tetragonal Al2SSe2 (I4_1md, #109), at 4 GPa / M06 / theoretical bandgap energy: 3.99 eV
monoclinic Ba4SiCl4 (C2/m, #12) / LDA / theoretical bandgap energy: 0.35 eV
tetragonal Ca3Cu2O4Cl2 (I4/mmm, #139), +1% biaxial strain in the (100) plane / GGA-PBEsol / theoretical bandgap energy: 0.00 eV [expt.: unstrained Ca3Cu2O4Cl2 (I4/mmm): band gap = 1.4 eV (single crystal, 77 K, scanning tunnelling spectroscopy)]
orthorhombic TiNbRu2Co2 (Imm2, #44) / HSE12s / theoretical bandgap energy: 0.00 eV
hexagonal MnCN2 (P-6m2, #187) / GGA-PBEsol / theoretical bandgap energy: 0.27 eV [expt.: MnCN2 (R-3m): band gap = 3.4 eV (powder, 295 K, N K-edge X-ray emission and absorption)]
In6N4PAs (P3m1), -1% biaxial strain in the (0001) plane / mBEEF / theoretical bandgap energy: 0.00 eV
orthorhombic ordered Hf1.5Ti0.5Ru (Amm2, #38) / HSE / theoretical bandgap energy: 0.00 eV
orthorhombic CaCu3O4 (Cmmm, #65), -0.5% uniaxial strain along [010] / GGA-PBEsol / theoretical bandgap energy: 0.00 eV
orthorhombic ordered Si0.5Ge0.5S2 (P222_1, #17) / CAM-B3LYP / theoretical bandgap energy: 6.81 eV
hexagonal FePdS2 (P-6m2, #187) / PBEsol+SOC / theoretical bandgap energy: 0.00 eV
orthorhombic YIn2Ga2Sb5 (Immm, #71) / HSE / theoretical bandgap energy: 0.00 eV
orthorhombic MoCuO4 (Cmmm, #65) / r2SCAN-L / theoretical bandgap energy: 0.00 eV